{"formula": "UFeGa", "sg": "Amm2", "xc": "r2SCAN", "largest atomic moment [μB]": 2.17, "magnetisation [T]": 0.22, "size of the spin polarisation at Fermi level [%]": 48}
{"formula": "Ce2Mg6Si3", "sg": "P-62m", "xc": "r2SCAN", "remark": "the magnetic order is undecided", "largest atomic moment [μB]": 1.05, "magnetisation [T]": 0.00, "size of the spin polarisation at Fermi level [%]": 0.00, "lead of parallel spins over the best other order [meV per magnetic atom]": -2}
{"formula": "DyTiGe", "sg": "P4/nmm", "xc": "r2SCAN", "remark": "4f moments left out", "largest atomic moment [μB]": 0.74, "magnetisation [T]": 0.09, "size of the spin polarisation at Fermi level [%]": 31, "lead of parallel spins over the best other order [meV per magnetic atom]": 6, "observed": "ordered moment = 9.4 μB (for Dy, give or take 0.2, at 2 K, by neutron diffraction, on a powder)"}
{"formula": "GdSbI6", "sg": "C2", "xc": "r²SCAN+rVV10", "remark": "the magnetic order is undecided", "largest atomic moment [μB]": 7.01, "magnetisation [T]": 0.24, "lead of parallel spins over the best other order [meV per magnetic atom]": 0.0}
{"formula": "PbMg14FeSi8O32", "sg": "P-1", "xc": "r²SCAN+U", "remark": "the magnetic order is undecided", "largest atomic moment [μB]": 3.50, "magnetisation [T]": 0.08, "lead of parallel spins over the best other order [meV per magnetic atom]": 0.0}
{"formula": "ScMn2Al5", "sg": "I4/mmm", "xc": "PBEsol", "largest atomic moment [μB]": 2.15, "magnetisation [T]": 0.00, "size of the spin polarisation at Fermi level [%]": 0.00, "lead of parallel spins over the best other order [meV per magnetic atom]": -16}
{"formula": "MnFe4Al3", "sg": "P4/mmm", "xc": "r2SCAN", "remark": "the magnetic order is undecided", "largest atomic moment [μB]": 3.56, "magnetisation [T]": 0.44, "size of the spin polarisation at Fermi level [%]": 19, "lead of parallel spins over the best other order [meV per magnetic atom]": -61}
{"formula": "Sr12Co6GeSi11O42", "sg": "P1", "xc": "r²SCAN+U", "largest atomic moment [μB]": 2.51, "magnetisation [T]": 0.00, "lead of parallel spins over the best other order [meV per magnetic atom]": -3}
{"formula": "CaFe3O5", "sg": "Cmcm", "xc": "r2SCAN", "largest atomic moment [μB]": 3.61, "magnetisation [T]": 0.00, "lead of parallel spins over the best other order [meV per magnetic atom]": -114, "observed": "ordered moment = 4.124 μB (for Fe, 5 K, neutron powder diffraction)"}
{"formula": "Cu16Mg7VO32", "sg": "Cm", "xc": "r²SCAN+U", "remark": "the magnetic order is undecided", "largest atomic moment [μB]": 0.56, "magnetisation [T]": 0.06, "size of the spin polarisation at Fermi level [%]": 100, "lead of parallel spins over the best other order [meV per magnetic atom]": 0.0}
{"formula": "Li2Mn4N3", "sg": "P21/c", "xc": "r2SCAN", "largest atomic moment [μB]": 3.11, "magnetisation [T]": 0.00, "size of the spin polarisation at Fermi level [%]": 0.00, "lead of parallel spins over the best other order [meV per magnetic atom]": -298}
{"formula": "Fe5Ga3", "sg": "Fmm2", "xc": "r2SCAN", "largest atomic moment [μB]": 2.78, "magnetisation [T]": 1.49, "size of the spin polarisation at Fermi level [%]": 31, "lead of parallel spins over the best other order [meV per magnetic atom]": 26}